Simulation summary

HSE06 run on Cs2SnTe4Zn (I-42m) finished: calculated band-gap energy = 1.70 eV
PBEsol run on ordered Hf1.5Ti0.5CN (P-6m2) finished: calculated band-gap energy = 0.00 eV
HSE06 run on InY2Zn (P4/mmm) finished: calculated band-gap energy = 0.00 eV
HSE06 run on Na3PSSe3 (R3m) finished: calculated band-gap energy = 2.28 eV
HSE06 run on OsPdSb (F-43m) finished: calculated band-gap energy = 0.00 eV
AK13 run on MgCdTe2 (I-42d) finished: calculated band-gap energy = 3.01 eV
r2SCAN run on LiO (P-62m), under uniaxial strain of +1% in the [1-100] direction finished: calculated band-gap energy = 2.51 eV; vs measured: unstrained LiO (P63/mmc): optical gap 3.0 eV (powder, 295 K, UV/Vis diffuse reflectance)
HSE06 run on ordered RbNa0.5Li0.5ZnO2 (Cm) finished: calculated band-gap energy = 3.31 eV
LDA run on Au2Ir (I4/mmm) finished: calculated band-gap energy = 0.00 eV
M06 run on F6InY (Fm-3m) finished: calculated band-gap energy = 7.95 eV
HSE06 run on ordered CdS0.75Te0.125Se0.125 (Pm) finished: calculated band-gap energy = 1.87 eV
HSE06 run on Sr2SeS2 (C2/m) finished: calculated band-gap energy = 2.09 eV
WC run on BrCl2Cs (R-3m) finished: calculated band-gap energy = 2.38 eV
HSE06 run on F6MoV (R-3), under uniaxial strain of +0.75% in the [11-20] direction finished: calculated band-gap energy = 2.49 eV
HSE06 run on GeSi2 (P3m1) finished: calculated band-gap energy = 1.06 eV
HSE06 run on KAuTe (F-43m) finished: calculated band-gap energy = 0.00 eV
HISS run on ordered CdSn0.5Si0.5As2 (I-4) finished: calculated band-gap energy = 1.30 eV
r²SCAN+D3(BJ) run on InBi5S2Se2Te5 (Cm) finished: calculated band-gap energy = 0.83 eV
AM05 run on ordered Ta2W0.5Mo0.5Pt (Amm2) finished: calculated band-gap energy = 0.00 eV
TPSS run on Ni2SiO4 (Fd-3m), +1.5% biaxial strain in the (111) plane finished: calculated band-gap energy = 1.25 eV
HSE06 run on BaAg2AuZn (I4mm) finished: calculated band-gap energy = 0.00 eV
HISS run on CoAl3 (P4/mmm) finished: calculated band-gap energy = 0.00 eV
rVV10 run on F6O2Rh (P-1), at a pressure of 2 GPa finished: calculated band-gap energy = 0.00 eV
SCAN run on BLaRu2Si2 (P4/mmm) finished: calculated band-gap energy = 0.00 eV
HSE06 run on At3Ca4P3Sr2 (C2/m) finished: calculated band-gap energy = 2.48 eV
r²SCANh run on Ge4S3Se (P4/mmm) finished: calculated band-gap energy = 0.19 eV
LDA run on Rh2SnV (I4/mmm) finished: calculated band-gap energy = 0.00 eV
GW (G₀W₀@r²SCAN) run on Ga5Sc3N8 (P3m1) finished: calculated band-gap energy = 3.43 eV
AM05 run on BiFeLa3 (R3m), (0001) in-plane biaxial strain of +2% finished: calculated band-gap energy = 0.00 eV
HSE06 run on CuNiSn4 (P4/mmm) finished: calculated band-gap energy = 0.00 eV
HSE06 run on CoSn2 (I4/mcm), under uniaxial strain of +3% in the [110] direction finished: calculated band-gap energy = 0.00 eV
r²SCAN+rVV10 run on Cd5O6Zn (P31m) finished: calculated band-gap energy = 0.18 eV; vs measured: Cd5O6Zn (alloy, Fm-3m): band gap 1.09 eV (film, ARPES)